Calculated properties

OFR2 gives PtSiS (Pca21) a calculated band gap E_g of 1.29 eV. r2SCAN meta-GGA predicts that hexagonal SrPt2Hg3 (No. 191) (+1.12% shear strain between [0001] and [11-20]) has a min. optical phonon freq. at Γ (imag. as negative) of 10.32 cm^-1. r2SCAN meta-GGA gives La4HfZr3Ge4 (C2/m) a mean interatomic distance between zirconium and its 8 nearest neighbouring atoms of 2.971 Å and a mean interatomic distance between hafnium and its 8 nearest neighbouring atoms of 2.957 Å. BEEF-vdW gives cubic MgHfRuAu (No. 216) an average DOS within approximately ±0.2 eV of the Fermi level of 0.594 states/eV per atom and an average Fermi velocity of 5.128 10⁵ m/s. rev-vdW-DF2 gives B2 RuAl (Pm-3m) (-3% uniaxial strain along [111]) a min. optical phonon freq. at Γ (imag. as negative) of 298.5 cm^-1. DFT-LDA predicts that monoclinic ordered AgInTe0.5Se1.5 (No. 5) (remark: doubtful: it includes the strain energy of another functional's geometry) has an E_form of -0.29 eV/atom. DFT (PBEsol) predicts that monoclinic ordered Cs0.5Rb0.5AsF4 (No. 5) has a K_0 of 15 GPa. r2SCAN+rVV10 gives tetragonal VPd2Ag (No. 123) an average DOS within approximately ±0.2 eV of the Fermi level of 0.891 states/eV per atom and an average Fermi velocity of 3.524 10⁵ m/s. mTASK gives tetragonal Sr4Ag2N (No. 139) an average DOS within approximately ±0.2 eV of the Fermi level of 0.398 states/eV per atom. r2SCAN meta-GGA gives tetragonal YCoAl5 (No. 123) a min. optical phonon freq. at Γ (imag. as negative) of 164.9 cm^-1. HSE06 hybrid DFT gives monoclinic MgNb2O6 (No. 12) an E_form of -2.77 eV/atom. Experimentally, MgNb2O6 (Pbcn) has a formation enthalpy of -2576 kJ/mol (powder, DSC heat of reaction of MgO with Nb2O5). HSE06 hybrid DFT predicts that SnO (Pmn21) (+0.75% shear strain between [100] and [010]) has a calculated E_g^dir of 2.769 eV. When unstrained SnO (P4/nmm) is measured, the smallest direct gap is 2.27 eV. r2SCAN meta-GGA predicts that In4Al2PSb5 (P3m1) has a cell volume per atom of 31.6 Å³ per atom. PET-OMAD-S (machine-learned potential) gives Zr2Si3 (Fdd2) (remark: without LO-TO splitting) a top zone-centre optical mode of 367 cm^-1. r2SCAN+D3(BJ) predicts that monoclinic ordered Hf0.5Zr0.5SeTe (No. 12) (-0.8% biaxial strain in the (100) plane) (remark: without LO-TO splitting) has a top zone-centre optical mode of 233 cm^-1. Stillinger-Weber (force field) gives orthorhombic ordered Hg0.75Cd0.25Se0.25Te0.75 (No. 25) a G_VRH of 16.40 GPa, an E_VRH of 43.79 GPa, a ν_VRH of 0.335, a v_L (polycrystal) of 2.957 km s⁻¹, a polycrystalline shear wave velocity of 1.473 km s⁻¹ and an elastic Debye temperature θ_D of 154.5 K.